First-principles data

- Cd$_2$BaP$_2$ [P$\bar{3}$m1]: DFT-r2SCAN Hill shear modulus 34.86 GPa, VRH Young's modulus 86.64 GPa, elastic constant C$_{11}$ 108.2 GPa, elastic constant C$_{12}$ 31.10 GPa, elastic constant C$_{13}$ 31.70 GPa
- AsSbSe$_2$Te [R3m]: MACE-MPA-0+D3(BJ) (machine-learned potential) Hill shear modulus 17.41 GPa, VRH Young's modulus 45.91 GPa, elastic constant C$_{11}$ 76.71 GPa, elastic constant C$_{12}$ 32.00 GPa, elastic constant C$_{13}$ 33.26 GPa, elastic constant C$_{33}$ 44.14 GPa
- cubic TiBaO$_3$, started as Pm-3m: rigid-ion Morse (force field) Hill shear modulus 87.76 GPa, VRH Young's modulus 223.2 GPa, elastic constant C$_{11}$ 227.5 GPa, elastic constant C$_{12}$ 130.5 GPa, elastic constant C$_{44}$ 130.5 GPa, Poisson's ratio (Voigt–Reuss–Hill average) 0.272 [measured: Young's modulus = 120 GPa (cubic, ceramic, above Tc), C11 = 214 GPa (cubic), C12 = 140 GPa (cubic), C44 = 108 GPa (cubic, single crystal, paraelectric phase); TiBaO3 (tetragonal, P4mm): shear modulus = 67 GPa (293 K, polycrystal average from single-crystal data), Poisson's ratio = 0.332 (polycrystal, 293 K, isotropic average from single-crystal data)]
- Hg$_3$S$_2$Se [P3m1]: MACE-MPA-0 (machine-learned potential) Hill shear modulus 13.69 GPa, VRH Young's modulus 37.27 GPa, elastic constant C$_{11}$ 67.72 GPa, elastic constant C$_{12}$ 34.10 GPa, elastic constant C$_{13}$ 30.26 GPa, elastic constant C$_{33}$ 77.48 GPa
- Al$_6$WTi [Cmmm]: PET-MAD-S 1.6 (machine-learned potential) Hill shear modulus 102.2 GPa, VRH Young's modulus 244.5 GPa, Poisson's ratio (Voigt–Reuss–Hill average) 0.196, longitudinal sound velocity v$_l$ (polycrystalline) 7.072 km/s, transverse sound velocity v$_t$ of the polycrystalline aggregate 4.350 km/s, θ$_D$^el 577.9 K
- Mg$_3$O$_2$S [P$\bar{3}$m1]: DFT-PBE Hill shear modulus 69.25 GPa, VRH Young's modulus 172.3 GPa, elastic constant C$_{11}$ 210.2 GPa, elastic constant C$_{12}$ 73.08 GPa, elastic constant C$_{13}$ 50.45 GPa
- BiLi$_6$AsO$_8$ [P2]: SevenNet-l3i5 (machine-learned potential) Hill shear modulus 48.33 GPa, VRH Young's modulus 121.3 GPa, Poisson's ratio (Voigt–Reuss–Hill average) 0.255, longitudinal sound velocity v$_l$ (polycrystalline) 5.521 km/s, transverse sound velocity v$_t$ of the polycrystalline aggregate 3.165 km/s, θ$_D$^el 489.9 K
- CdZnGa4O8 [C2/m]: SevenNet-0 (machine-learned potential) Hill shear modulus 61.55 GPa, VRH Young's modulus 165.2 GPa
- ordered NiGe$_{0.375}$Si$_{0.625}$ [Cm]: PET-OMat-S (machine-learned potential) Hill shear modulus 57.47 GPa, VRH Young's modulus 153.1 GPa
- Cs$_2$SeBrF$_6$ [Fm$\bar{3}$m]: PET-MAD-S 1.6 (machine-learned potential) Hill shear modulus 3.81 GPa, VRH Young's modulus 10.64 GPa, elastic constant C$_{11}$ 29.38 GPa, elastic constant C$_{12}$ 11.08 GPa, elastic constant C$_{44}$ 1.92 GPa, Poisson's ratio (Voigt–Reuss–Hill average) 0.397
- LaAl3C3 [P63/mmc]: PET-MAD-S 1.6 (machine-learned potential) Hill shear modulus 114.3 GPa, VRH Young's modulus 269.4 GPa, elastic constant C$_{11}$ 286.1 GPa, elastic constant C$_{12}$ 63.61 GPa, elastic constant C$_{13}$ 63.79 GPa, elastic constant C$_{33}$ 299.5 GPa
- ordered Mg$_{0.5}$Zn$_{0.5}$La$_3$ [P4/mmm]: PET-OMAD-S (machine-learned potential) Hill shear modulus 11.94 GPa, VRH Young's modulus 32.07 GPa, elastic constant C$_{11}$ 48.98 GPa, elastic constant C$_{12}$ 29.52 GPa, elastic constant C$_{13}$ 25.42 GPa, elastic constant C$_{33}$ 48.49 GPa
- In$_2$Cu$_3$ScO$_6$ [C2/m]: MACE-MPA-0 (machine-learned potential) Hill shear modulus 33.92 GPa, VRH Young's modulus 92.62 GPa, Poisson's ratio (Voigt–Reuss–Hill average) 0.365, longitudinal sound velocity v$_l$ (polycrystalline) 5.359 km/s, transverse sound velocity v$_t$ of the polycrystalline aggregate 2.469 km/s, θ$_D$^el 344.0 K
- CuAu-ordered GaAs$_{0.5}$Sb$_{0.5}$: PET-OMat-S (machine-learned potential) Hill shear modulus 32.83 GPa, VRH Young's modulus 81.19 GPa, elastic constant C$_{11}$ 100.2 GPa, elastic constant C$_{12}$ 18.50 GPa, elastic constant C$_{13}$ 35.87 GPa, elastic constant C$_{33}$ 81.13 GPa
- Sn$_2$CoCu$_4$Ag [R3m]: PET-OMat-S (machine-learned potential) Hill shear modulus 16.14 GPa, VRH Young's modulus 46.18 GPa, elastic constant C$_{11}$ 164.0 GPa, elastic constant C$_{12}$ 99.70 GPa, elastic constant C$_{13}$ 76.35 GPa, elastic constant C$_{33}$ 167.7 GPa
- IrVZrSi$_2$ [I$\bar{4}$m2]: SevenNet-0 (machine-learned potential) Hill shear modulus 29.12 GPa, VRH Young's modulus 82.80 GPa, elastic constant C$_{11}$ 193.9 GPa, elastic constant C$_{12}$ 177.9 GPa, elastic constant C$_{13}$ 151.3 GPa, elastic constant C$_{33}$ 240.9 GPa
- ordered GaTe$_{0.25}$Se$_{0.75}$ [P3m1]: PET-OMAD-S+D3(BJ) (machine-learned potential) Hill shear modulus 21.69 GPa, VRH Young's modulus 54.67 GPa, total energy minus that of the P$\bar{3}$m1 configuration in which 17% of pairs are unlike -0.018 meV per atom, Poisson's ratio (Voigt–Reuss–Hill average) 0.260
- ordered AlP$_{0.75}$As$_{0.25}$ [Amm2]: MACE-MPA-0 (machine-learned potential) Hill shear modulus 42.40 GPa, VRH Young's modulus 110.7 GPa, Poisson's ratio (Voigt–Reuss–Hill average) 0.305, empirically estimated Vickers hardness 6.402 GPa, longitudinal sound velocity v$_l$ (polycrystalline) 7.493 km/s, transverse sound velocity v$_t$ of the polycrystalline aggregate 3.969 km/s
- ordered Hf$_{0.5}$Zr$_{0.5}$N [C2/m]: PET-OMat-S (machine-learned potential) Hill shear modulus 132.3 GPa, VRH Young's modulus 335.9 GPa, Poisson's ratio (Voigt–Reuss–Hill average) 0.270, longitudinal sound velocity v$_l$ (polycrystalline) 6.355 km/s, transverse sound velocity v$_t$ of the polycrystalline aggregate 3.568 km/s, θ$_D$^el 517.9 K
- zinc blende Si$_{0.5}$Ge$_{0.5}$: DFT-PBEsol Hill shear modulus 56.32 GPa, VRH Young's modulus 137.4 GPa, total energy with respect to the P3m1 structure -4.96 meV per atom
- ordered HgS$_{0.6}$Se$_{0.4}$ [I$\bar{4}$m2]: PET-OMat-S (machine-learned potential) Hill shear modulus 15.94 GPa, VRH Young's modulus 42.78 GPa, elastic constant C$_{11}$ 72.37 GPa, elastic constant C$_{12}$ 23.25 GPa, elastic constant C$_{13}$ 39.74 GPa, elastic constant C$_{33}$ 56.65 GPa
- Ga2SeS [R3m]: PET-OMAD-S+D3(BJ) (machine-learned potential) Hill shear modulus 26.68 GPa, VRH Young's modulus 65.64 GPa, elastic constant C$_{11}$ 115.2 GPa, elastic constant C$_{12}$ 27.45 GPa, elastic constant C$_{13}$ 13.07 GPa, elastic constant C$_{33}$ 54.99 GPa
- LaPt2GeGa [Pmm2]: PET-MAD-S 1.6 (machine-learned potential) Hill shear modulus 21.12 GPa, VRH Young's modulus 59.57 GPa
- BaCsClBr$_2$ [P4/mmm], on the lattice of CsPbClBr2: DFT-PBE Hill shear modulus 8.17 GPa, VRH Young's modulus 22.52 GPa, elastic constant C$_{11}$ 72.29 GPa, elastic constant C$_{12}$ 8.83 GPa, elastic constant C$_{13}$ 9.71 GPa
- zinc-blende GaP [F-43m]: PET-MAD-S 1.6 (machine-learned potential) Hill shear modulus 49.11 GPa, VRH Young's modulus 121.7 GPa, elastic constant C$_{11}$ 122.4 GPa, elastic constant C$_{12}$ 55.63 GPa, elastic constant C$_{44}$ 63.59 GPa, Poisson's ratio (Voigt–Reuss–Hill average) 0.239 [measured: shear modulus = 56.5 GPa, Young's modulus = 142 GPa, C11 = 141.2 GPa (zincblende, single crystal, 300 K, n-type, 1-8e16 cm-3), C12 = 62.53 GPa (single crystal, 300 K), C44 = 70.47 GPa (single crystal, 300 K), Poisson's ratio = 0.307 (zincblende)]
- CoNiB [Fmmm]: MACE-MPA-0 (machine-learned potential) Hill shear modulus 107.8 GPa, VRH Young's modulus 281.7 GPa, Poisson's ratio (Voigt–Reuss–Hill average) 0.306, longitudinal sound velocity v$_l$ (polycrystalline) 6.863 km/s, transverse sound velocity v$_t$ of the polycrystalline aggregate 3.628 km/s, θ$_D$^el 587.5 K
- Nb2Al3Co3 [P-4m2]: MACE-MPA-0 (machine-learned potential) Hill shear modulus 44.64 GPa, VRH Young's modulus 121.8 GPa, elastic constant C$_{11}$ 172.8 GPa, elastic constant C$_{12}$ 153.1 GPa, elastic constant C$_{13}$ 125.7 GPa, elastic constant C$_{33}$ 193.7 GPa
- ordered ZrS$_{1.5}$Se$_{0.5}$ [Imm2]: MACE-MPA-0 (machine-learned potential) Hill shear modulus 18.43 GPa, VRH Young's modulus 45.66 GPa, Poisson's ratio (Voigt–Reuss–Hill average) 0.239, longitudinal sound velocity v$_l$ (polycrystalline) 3.692 km/s, transverse sound velocity v$_t$ of the polycrystalline aggregate 2.162 km/s, θ$_D$^el 243.8 K
- MoTa$_2$Si$_6$ [C222]: MACE-MPA-0 (machine-learned potential) Hill shear modulus 168.0 GPa, VRH Young's modulus 415.8 GPa
- Al$_2$PtTa [I4/mmm]: PET-OMat-S (machine-learned potential) Hill shear modulus 21.28 GPa, VRH Young's modulus 61.20 GPa, elastic constant C$_{11}$ 226.4 GPa, elastic constant C$_{12}$ 155.7 GPa, elastic constant C$_{13}$ 155.8 GPa, elastic constant C$_{33}$ 156.7 GPa
- BaCl$_2$ [P$\bar{3}$m1]: PBE+D3(BJ) Hill shear modulus 5.94 GPa, VRH Young's modulus 15.65 GPa, total energy with respect to the P$\bar{6}$2m structure 136.1 meV per atom, Poisson's ratio (Voigt–Reuss–Hill average) 0.316
- sodalite-type MgO: PET-OMAD-S (machine-learned potential) Hill shear modulus 31.19 GPa, VRH Young's modulus 84.47 GPa, relative energy (rocksalt phase = 0) 200.2 meV per atom [measured: MgO (Fm-3m): shear modulus = 131 GPa; MgO (cubic, Fm-3m): Young's modulus = 320 GPa]